First-principles data

GGA-PBEsol gives HfCrSb2 [P-3m1] a cell volume per atom of 22 Å³/atom.
MS2 predicts that SrMgI4 [R-3m] (remark: doubtful: it includes the strain energy of another functional's geometry) has an E_form of -1.4 eV atom⁻¹.
SevenNet-0 (machine-learned potential) gives GeZr2O6 [C222] a wavenumber of the lowest-lying optical phonon at the Brillouin zone centre (negative if imaginary) of 39.99 cm⁻¹.
r²SCAN predicts that Tl3AsSe3 [R3m] has a unit-cell parameter a of 10.07 angstrom, a unit cell dimension c of 7.184 angstrom, a calculated density of 7.297 g/cm³ and an avg. NN distance rNN of 2.733 angstrom. Experimentally, it has a = 9.87, c = 7.094 Å (diffraction) and a density of 7.83 g/cm³.